Calculated properties

crystal, symmetry, case, method, result, experiment
rock salt zirconium(III) nitride, Fm-3m, (001)-plane biaxial strain: -1.5%, r²SCAN, average volume per atom 11.8 Å^3/atom, unstrained ZrN (Fm-3m): volume = 11.99 Å³/atom (diffraction)
NiCaCl3, Pm-3m, -, GGA-PBE, formation energy per atom -1.18 eV atom⁻¹, -
VTaN2, P-6m2, -, SevenNet-l3i5 (machine-learned potential), formation energy per atom -0.97 eV atom⁻¹, -
YB6, Pm-3m, -, DFT-LDA, density of states within about 0.2 eV of the Fermi energy 0.116 states/eV per atom, -
TaRhCo2, P4/mmm, -, r²SCAN, theoretical Eg 0.00 eV, -
layered hexagonal MoMgN2, -, -, HSE06@PBE, theoretical lowest direct bandgap 2.320 eV, -
alpha-calcium metal, -, at a pressure of 0.5 GPa, optB88-vdW, average volume per atom 39.3 Å^3/atom, Ca (Fm-3m) at ambient pressure: volume = 43.34 Å³/atom (diffraction)
rock salt yttrium monoantimonide, -, -, PET-OMAD-S (machine-learned potential), K0 66 GPa, bulk modulus = 58 GPa (synchrotron powder X-ray diffraction under pressure)